First-principles data

niobium dioxide (P6₃/mmc), two-dimensional crystal, 1L; DFT (PBE) (remark: doubtful: it includes the strain energy of another functional's geometry); formation energy: -2.18 eV per atom
Mo4S3Se2Te3 (Cm); PBE+D3(BJ); formation energy: -0.64 eV per atom
ScSiGeNbO₈ (I4̄m2); DFT (PBEsol); formation energy: -2.70 eV per atom
NbSSe (P63mc); PBE+D3(BJ); formation energy: -1.02 eV per atom
E-phase TiNiSi; DFT (PBEsol); formation energy: -0.92 eV per atom
ordered Hf₀.₈Zr₀.₂Se₂ (P3̄m1); vdW-DF; formation energy: -1.43 eV per atom
WSnSe₄ (Imma); DFT (LDA) (remark: doubtful: it includes the strain energy of another functional's geometry); formation energy: -0.27 eV per atom
MnFeAlGaF10 (Cm); DFT (PBE); formation energy: -2.64 eV per atom
Cd₃F₂Br₄ (I4/mmm); SevenNet-l3i5+D3(BJ) (machine-learned potential); formation energy: -1.28 eV per atom
HfNbV₂O₈ (Pmmm); DFT (r2SCAN) (remark: doubtful: it includes the strain energy of another functional's geometry); formation energy: -2.95 eV per atom
TiNiGe₂ (Pmn2₁); SevenNet-0 (machine-learned potential) (remark: doubtful: it relaxed to a cell whose proportions differ from the given one's by over 8%); formation energy: -0.45 eV per atom
scotlandite (lead sulfite); LAK (remark: doubtful: it includes the strain energy of another functional's geometry); formation energy: -1.58 eV per atom [experiment: PbSO3 (phase not stated): formation enthalpy = -669.9 kJ/mol (298 K)]
orthorhombic GeS (Pnma), sheet, 1 layer; DFT (LDA) (remark: doubtful: it includes the strain energy of another functional's geometry); formation energy: -0.24 eV per atom
PbZnS₂ (R3m); DFT (r2SCAN); formation energy: -0.71 eV per atom
V₂RhCoGe₂ (Pmn2₁); vdW-DF-cx (remark: doubtful: it includes the strain energy of another functional's geometry); formation energy: -0.35 eV per atom
MnZnTe2 (R3m); DFT (PBEsol) (remark: not the ground state); formation energy: -0.13 eV per atom
NiAsSe (P2₁3); SevenNet-l3i5 (machine-learned potential); formation energy: -0.30 eV per atom
TiNbGe₄ (F222); DFT (PBE); formation energy: -0.38 eV per atom
Mg5CdO6 (C2/m); PBE+D3 (remark: doubtful: it includes the strain energy of another functional's geometry); formation energy: -2.43 eV per atom
silver(II) oxide (P4₂/mmc); MACE-MPA-0 (machine-learned potential); formation energy: -0.23 eV per atom [experiment: AgO (P21/c): formation enthalpy = -12 kJ/mol]
CoRh₂Ir (Pmm2); DFT (PBE); formation energy: 0.02 eV per atom
Cd₆S₃Te₂Se (P31m); DFT (PBE); formation energy: -0.55 eV per atom
ordered ScTa₀.₅Nb₀.₅Ru₂Si₂ (Pm); DFT (r2SCAN); formation energy: -0.82 eV per atom
ordered Sn₀.₇₅Si₀.₂₅ (P3m1); DFT (PBE); formation energy: 0.13 eV per atom
ε-indium monoselenide (P6̄m2); PET-MAD-S 1.6+D3(BJ) (machine-learned potential); formation energy: -0.67 eV per atom [experiment: InSe (R3m): formation enthalpy = -118 kJ/mol, or -0.611 eV per atom (at 298 K)]
hexagonal rubidium antimonide (P6₃/mmc); PET-OMAD-S (machine-learned potential); formation energy: -0.37 eV per atom
PbSnSe₂ (R3̄m); DFT (LDA) (remark: doubtful: it includes the strain energy of another functional's geometry); formation energy: -0.45 eV per atom
ordered CdBiS₂I₀.₅Br₀.₅ (Cm); MACE-MPA-0 (machine-learned potential); formation energy: -0.57 eV per atom
ordered Al₀.₂₅Ga₀.₇₅Te₀.₃₇₅Se₀.₃₇₅S₀.₂₅ (Pm); DFT (r2SCAN) (remark: doubtful: it includes the strain energy of another functional's geometry); formation energy: -0.62 eV per atom
CePt₂Si₂ (P4/nmm); DFT (PBEsol); formation energy: -1.12 eV per atom
Sn₂GeSe₆ (P3̄1m); r2SCAN+D3(BJ); formation energy: -0.34 eV per atom
B20 rhodium germanide; DFT (PBEsol); formation energy: -0.56 eV per atom [experiment: RhGe (Pnma): formation enthalpy = -110 kJ/mol (by direct synthesis calorimetry)]